Calculated properties

formula; space group; system; functional; volume [Å³ per atom]; measured
InGaS2; #186; -; PBE+D3; 24.2; -
Ti2IrNiSi2; #31; -; CHGNet 0.3.0 (machine-learned potential); 14.1; -
monoclinic indium monoselenide; -; +2.25% uniaxial strain along [010]; PET-OMAD-S+D3(BJ) (machine-learned potential); 23.9; -
PtAgCuAl; Pmmm; at 9 GPa; PBE; 14.1; -
SiSn; Pm; -; PET-OMat-S (machine-learned potential); 27.8; -
aluminum arsenide (AlAs); -; at 6 GPa; PBE+D4; 21.2; AlAs (F-43m) at ambient pressure: volume = 22.67 Å³/atom (diffraction)
HfGeSi4N8; Pm; -; PET-OMat-S (machine-learned potential); 12.0; -
AgPd6AuSn4; #12; +2% biaxial strain in the (001) plane; PBEsol; 17.1; -